First-principles data

LaMn3Si2 [P6/mmm] (spins ferromagnetic) was studied in DFT (PBE), where its calculated bandgap equals 0.0 eV.
silicon(IV) oxide [I4<sub>1</sub>/amd] was studied in B3LYP, where its calculated bandgap equals 8.3 eV. In the lab, SiO2 (amorphous) shows a band gap of 8.9 eV (approximate).
Within revPBE, lanthanum monoxide [Fm-3m] (constrained to the CeO lattice) is found to have a calculated bandgap of 0.0 eV. Measurements on unstrained LaO (NaCl type, Fm-3m) find a band gap of 0 eV (metallic, no gap).
Within r²SCAN+D3(BJ), Ga<sub>2</sub>S<sub>2</sub>Te [I4<sub>1</sub>md] ((001)-plane biaxial strain: +1.2%) is found to have a calculated bandgap of 2.5 eV.
Within LAK, GeSi<sub>2</sub>Sb<sub>4</sub> [P2<sub>1</sub>/m] is found to have a calculated bandgap of 0.0 eV.
Within HSE06@PBE, GaBNP [P-6m2] (+2.4% (0001) biaxial strain, out-of-plane dimension fixed) is found to have a calculated bandgap of 0.7 eV.
Within PBE0@PBE, cubic zinc monosulfide (-0.8% uniaxial deformation along [001]) is found to have a calculated bandgap of 3.9 eV. Experimentally, unstrained ZnS (zincblende, F-43m) has a band gap of 3.68 eV (300 K).
SrZrO3 [I4/mcm] (on the lattice of BaZrO3) was studied in DFT (PBEsol), where its calculated bandgap equals 3.3 eV.
Within r²SCAN+SOC, Li4AgCuP2 [R3m] is found to have a calculated bandgap of 1.0 eV.
TaNbO5 [Pmn21] was studied in PBE0@PBE, where its calculated bandgap equals 4.8 eV.
Within DFT (PBEsol), zirconium(IV) oxide [P4<sub>2</sub>/nmc] (pressure: 1.5 GPa) is found to have a calculated bandgap of 4.0 eV. When ZrO2 (tetragonal, P42/nmc) at ambient pressure is measured, the band gap is 5.8 eV.
Within r2SCAN meta-GGA, Cd<sub>2</sub>BiBr [P-6m2] (constrained to the Mn<sub>2</sub>BiBr lattice) is found to have a calculated bandgap of 0.0 eV.
InNbZr<sub>2</sub>H<sub>6</sub> [Amm2] (pressure: 1.5 GPa) was studied in DFT (PBE), where its calculated bandgap equals 0.0 eV.
titanium orthosilicate [C2] (constrained to the SnSiO<sub>4</sub> lattice) was studied in PBEsol0, where its calculated bandgap equals 6.4 eV.
MgZnO2 [Pmm2] was studied in DFT (PBEsol), where its calculated bandgap equals 1.5 eV. Measurements on MgZnO2 (alloy, P63mc) find a band gap of 4.5 eV (film).
An isolated sheet of gallium monotelluride was studied in PW91, where its calculated bandgap equals 1.4 eV.
An isolated sheet of HfZrSn<sub>2</sub>Se<sub>8</sub> (uniaxially strained in-plane by +2.4%, normal to a shortest lattice vector, remaining dimensions unchanged) was studied in vdW-DF2, where its calculated bandgap equals 0.0 eV.
InGaN<sub>2</sub> [R3m] (-0.5% uniaxial deformation along [0001]) was studied in DFT (PBE), where its calculated bandgap equals 0.3 eV. Experiment gives In0.5Ga0.5N (alloy, wurtzite, P63mc) a band gap of 1.75 eV (film, 295 K, optical absorption).
GeSi<sub>4</sub>C<sub>5</sub> [I-4] was studied in HSE06@PBE, where its calculated bandgap equals 2.4 eV.
Within DFT (PBE), CoCu [P-3m1] is found to have a calculated bandgap of 0.0 eV.
Within HSE06@PBE, BAl<sub>2</sub>As<sub>3</sub> [P3m1] is found to have a calculated bandgap of 1.1 eV.
Within DFT (PBE), Si<sub>2</sub>CGe [R3m] (+1% uniaxial deformation along [0001]) is found to have a calculated bandgap of 0.0 eV.
Within DFT (PBEsol), Sc<sub>2</sub>YN<sub>3</sub> [I4/mmm] is found to have a calculated bandgap of 0.0 eV.
La<sub>2</sub>ScTiO<sub>6</sub> [I4/m] was studied in r2SCAN meta-GGA, where its calculated bandgap equals 0.0 eV.